Calculated properties

## FeRhAl2 (I4/mmm, tetragonal)
DFT (r2SCAN) results
mean atomic volume: 13.0 Å^3/atom

## olivine-type CaMnSiO4
DFT (r2SCAN) results
largest local moment: 4.22 Bohr magnetons
μ_0M_s: 0.00 T
magnetic energy difference ΔE = E_other − EFM (lowest-energy other order): -8 meV per magnetic atom

## Tl6Co2Cl11 (P1, triclinic)
r2SCAN+U results
mean atomic volume: 28.4 Å^3/atom

## CuSnF6 (P-1, triclinic)
DFT (r2SCAN) results
mean atomic volume: 13.1 Å^3/atom
lab value: volume = 13.44 Å³/atom (diffraction)